Computed values

Fe3Ni2Pd3 (space group Pmmm, #47) / DFT-r2SCAN / atomic volume 12.9 Å³/atom
Y5Os4Ge10 (space group P4/mbm, #127) / DFT-r2SCAN / atomic volume 19.3 Å³/atom
La3NiZn2 (space group Pnma, #62) / DFT-r2SCAN / atomic volume 25.3 Å³/atom
Pd2Au5Ga (space group Pbam, #55) / DFT-r2SCAN / atomic volume 16.6 Å³/atom
Li2UZrO6 (space group R3, #146) / DFT-r2SCAN / atomic volume 11.8 Å³/atom
LiAgAl2Te4 (space group I-4) / r²SCAN+rVV10 / atomic volume 29.9 Å³/atom
antiperovskite Mn3IrN / DFT-r2SCAN / atomic volume 12.1 Å³/atom; vs experimental value: volume 11.98 Å³/atom (diffraction)
Ni5Ga3Ge2 (space group Cmcm) / DFT-r2SCAN / atomic volume 12.8 Å³/atom
Tl4CaCdO8 (space group R3m, #160) / DFT-r2SCAN / atomic volume 15.4 Å³/atom
Ta6SnSb (space group Pm-3, #200) / DFT-r2SCAN / atomic volume 18.4 Å³/atom
La2Pd4GeP3 (space group P-4m2, #115) / DFT-r2SCAN / atomic volume 18.3 Å³/atom
Pb5Ge3O11 (space group P-6) / DFT-r2SCAN / atomic volume 17.1 Å³/atom; vs experimental value: volume 16.79 Å³/atom (diffraction)